## CrTiBr6 (space group P-31c)
r²SCAN+U+rVV10 results
magnetic moment: 0.00 μB/atom

## KLaTe2 (space group No. 166)
r2SCAN results
bulk modulus: 27 GPa

## RbCuTe (space group P4/nmm)
r²SCAN+rVV10 results
formation energy: -0.59 eV/atom

## HgPtTeO6 (space group No. 163)
HSE06 results
bulk modulus in HSE06: 129 GPa
shear modulus in HSE06: 36 GPa
Young's modulus in HSE06: 99 GPa

## ferberite (FeWO4) (space group No. 13)
HSE06 results
theoretical least direct gap: 2.36 eV
density: 7.52 g/cm³
energy above competing phases: -67 meV/atom
measured: density = 7.5 g/cm³ (ferberite, natural mineral)

## Y3Pd2Ga9 (space group No. 71)
r2SCAN results
theoretical band gap: 0.00 eV

## AgGaTeSe (space group No. 24)
the RPA on the volume (on r²SCAN's orbitals) results
volume by the RPA: 27.30 Å³ per atom

## PbCl2-type BaBr2
r²SCAN+rVV10 results
volume: 33.6 Å³/atom
measured: volume = 33.90 Å³/atom (diffraction)

## Mn5Ge (space group No. 2)
r2SCAN results
magnetic moment: 0.00 μB/atom

## CuFeO3 (space group No. 19)
r²SCAN+U+rVV10 results
volume: 10.2 Å³/atom

## Ti2ReB2 (space group No. 127)
r2SCAN results
density: 9.06 g/cm³
energy above competing phases: -45 meV/atom
cohesive energy: 6.76 eV/atom
states at Fermi level: 0.21 per eV per atom

## chalcopyrite AgInTe2
r²SCAN+rVV10 results
theoretical least direct gap: 0.54 eV
measured: smallest direct gap = 1.12 eV (300 K, absorption)

## MnFe3O5 (space group No. 63)
r²SCAN+U results
density: 5.45 g/cm³
energy above competing phases: 52 meV/atom

## Ta4AlC3 (space group P63/mmc)
r2SCAN results
shear modulus: 159 GPa
Young's modulus: 393 GPa
measured: shear modulus = 132 GPa (β, 413 MAX phase), Young's modulus = 324 GPa

## Sc5GeS5 (space group No. 12)
the RPA on the bulk modulus (on r²SCAN's orbitals) results
bulk modulus by the RPA: 85.7 GPa

## SrP (space group No. 189), wavelength: 589
HSE06 with independent particles, at long wavelengths results
long-wave refractive index by independent particles on HSE06's bands: 2.55
long-wave birefringence by independent particles on HSE06's bands: 0.424

## Fe6Zn (space group No. 166)
r2SCAN results
largest atomic moment: 2.82 μB
magnetisation: 2.16 T
size of the spin polarisation at Fermi level: 43 %
lead of parallel spins over the best other order: 66 meV per magnetic atom

## Ba3Al3N5 (space group P-1)
diffusion Monte Carlo on cohesion (with LDA's fixed nodes) results
cohesive energy by diffusion Monte Carlo: 4.86 eV per atom

## KWSbO6 (space group No. 46)
HSE06 results
theoretical least direct gap: 4.67 eV

## AlSbSe3 (space group No. 36)
HSE06+D3 results
theoretical least direct gap: 2.04 eV
density: 4.91 g/cm³
energy above competing phases: 59 meV/atom

## Ca2TeO5 (space group No. 15)
r2SCAN results
bulk modulus: 120 GPa

## MgZnSi2As4 (space group No. 82)
r2SCAN results
volume: 22.4 Å³/atom

## Ho2NiSi (space group No. 38)
r2SCAN results
remark: 4f moments left out
magnetic moment: 0.00 μB/atom

## HfNb2C2 (space group No. 15)
r²SCAN+DMFT at 600 K with a fixed double counting, paramagnetic results
paramagnet's gap by DMFT: 0.0 eV
mass enhancement by DMFT: 1.06
electronic heat capacity coefficient γ by DMFT, per formula unit: 5.6 mJ/(mol K²)
instantaneous local moment by DMFT: 1.678 μB

## Sc2IrO6 (space group No. 150), double counting: following, bands: r2scan, kelvin: 600
r²SCAN+DMFT at 600 K results
magnetic ions' share of the states at the poorer edge of the gap by DMFT, taken as 0 if there is no gap or a wide band sets it: 0.00 %

## LiMn2(PO4)2·2H2O (space group No. 1)
r²SCAN+U results
largest atomic moment: 4.24 μB
magnetisation: 0.00 T
lead of parallel spins over the best other order: -7 meV per magnetic atom

## C18S2F10 (space group No. 2)
r²SCAN+D4 results
density: 2.15 g/cm³
energy above competing phases: 279 meV/atom

## BaYAgSe3 (space group Cmcm)
r²SCAN+rVV10 results
bulk modulus: 51 GPa

## Heusler YPd2In
r²SCAN+rVV10 results
shear modulus: 36.6 GPa
Young's modulus: 99.6 GPa

## MgB4 (space group No. 62)
r²SCAN+rVV10 results
bulk modulus: 166 GPa

## A-site-ordered perovskite LaCu3Cr4O12
r²SCAN+U results
magnetic moment: 0.00 μB/atom

## Fe8Pt (space group No. 139)
r2SCAN results
magnetic moment: 2.49 μB/atom